Calculated properties

C$_{24}$H$_{28}$N$_{2}$O$_{4}$ [C2/c, No. 15], external pressure of 2 GPa by mTASK => computed electronic band gap 2.0 eV
CdBe4S2Se3 [Imm2] by PET-OMAD-S (machine-learned potential) => G$_{Hill}$ 41.76 GPa, isotropic Young's modulus in the Voigt–Reuss–Hill (VRH) scheme 105.8 GPa, VRH Poisson's ratio 0.267, longitudinal sound velocity v$_{l}$ (polycrystalline) 5.570 km s⁻¹, aggregate shear-wave velocity V$_{S}$ 3.140 km s⁻¹, Debye temperature derived from elastic moduli 399.7 K
BaZrPb$_{2}$O$_{6}$ [P4mm, No. 99] by revTPSS => effective mass of electrons 0.22 m₀
oxygen [C2/m, No. 12], external pressure of 4.5 GPa by RS-DDH => computed minimum vertical band gap 2.078 eV
MnHgBr$_{2}$ [C2/m, No. 12] by r²SCAN (remark: doubtful: it includes the strain energy of another functional's geometry) => enthalpy of formation -1.0 eV per atom
BaLaFeTaO6 [Cm], on the lattice of BaLaFeBiO6 by r²SCAN => magnetization M 0.4 μB/atom
Co$_{9}$ZnGa$_{2}$ [P4/mmm, No. 123], same cell size and shape as Cu$_{9}$ZnGa$_{2}$ by PBEsol => average nearest-neighbor distance 2.565 Å, Co-site bond length averaged over the 12 nearest neighbours 2.573 Å
Y$_{4}$BiTe$_{3}$ [Fmmm, No. 69] by LDA => electronic DOS in a window of about ±0.4 eV centered on the Fermi energy 0.530 states/eV per atom
Mn2FeRh2CoAl2 [P-4m2] by r²SCAN (remark: doubtful: the run may have ended in a false, metastable or unconverged electronic or spin state; without LO-TO splitting) => highest optical phonon frequency at Γ 333 cm⁻¹
zinc aluminum selenide [R$\bar{3}$m, No. 166] by evGW@r2SCAN => computed minimum vertical band gap 2.641 eV [experimental value: ZnAl2Se4 (I-4): band gap = 3.52 eV (13 K, optical energy gap)]
CsRbIrCl4Br2 [I-4m2], +2.4% biaxial strain in the (001) plane by r²SCAN => ε$_{zz}$ (z normal to the (001) plane) -2.959 %
Mn$_{3}$Fe$_{2}$Co$_{2}$ [Fmmm, No. 69], external pressure of 6 GPa by PBEsol => electronic DOS in a window of about ±0.2 eV centered on the Fermi energy 1.598 states/eV per atom, near-E$_{F}$ spin polarization 5.04 %, maximum atom-resolved spin moment 2.181 μ_B
NbCoNiAl [F$\bar{4}$3m, No. 216], (001) plane strained biaxially by -0.5% by PBEsol => magnetization M 0.2 μB/atom
Cr11Si5 [Pm-3m] by PBEsol (remark: doubtful) => C$_{44}$ 107.3 GPa, maximum atom-resolved spin moment 1.017 μ_B, VRH Poisson's ratio 0.352, longitudinal sound velocity v$_{l}$ (polycrystalline) 6.935 km s⁻¹, aggregate shear-wave velocity V$_{S}$ 3.315 km s⁻¹, Debye temperature derived from elastic moduli 493.8 K
IrPtCuAl$_{3}$ [Cmmm, No. 65] by r²SCAN => calculated density 10.78 g/cm3, average nearest-neighbor distance 2.560 Å, cell length a 4.186 Å, b 12.60 Å, c 12.43 Å, Ir-site bond length averaged over the 14 nearest neighbours 2.763 Å
Li2MgSiTe4 [I-4] by PBEsol => volume per atom 30 Å3/atom